Calculated properties

- Si2GeSn (Pmm2): PBEsol lattice constant a 4.052 Å, cell length b 4.074 Å, c-axis length 5.779 Å, theoretical density 4.309 g/cm^3, average nearest-neighbor distance 2.446 Å, minimum distance from Ge to its nearest neighbors 2.430 Å
- Cu2AgRu (P4/mmm, #123): PBEsol (remark: doubtful: the cell is unstable against strain in DFT) elastic constant C11 333.6 GPa, elastic constant C12 39.50 GPa, elastic constant C13 159.1 GPa, elastic constant C33 319.8 GPa, elastic constant C44 92.79 GPa
- NbZrC2 (Pmmn, #59), 2:2 superlattice: PBEsol DOS near E_F (about ±0.4 eV) 0.311 states/eV per atom, polycrystalline shear modulus in the Voigt-Reuss-Hill approximation 196.9 GPa, Young's modulus (Voigt–Reuss–Hill average) 477.6 GPa, VRH Poisson's ratio 0.213, polycrystalline P-wave velocity 8.588 km/s, transverse acoustic velocity v_T in polycrystalline form 5.185 km/s [lab value: Zr0.5Nb0.5C (alloy, Fm-3m): Young's modulus 451 GPa (before irradiation)]
- TaP (I4_1md, #109), at 4 GPa: PBEsol volume change -1.741 %
- B1 CaS: PET-MAD-S 1.6 (machine-learned potential) average volume per atom 23.2 Å³/atom [lab value: volume 23.03 Å³/atom (diffraction)]
- PbCl2 (Fm-3m, #225): PBE bulk modulus B_0 37 GPa [lab value: PbCl2 (Pnma): bulk modulus 34 GPa (powder, high-pressure XRD equation of state)]
- In3GaP4 (P-4m2): PBEsol lattice constant a 4.073 Å, c-axis length 11.57 Å, theoretical density 4.655 g/cm^3, average nearest-neighbor distance 2.482 Å
- Bi2Mg2Ba (P-3m1, #164): HSE06@PBE computed smallest direct gap 1.207 eV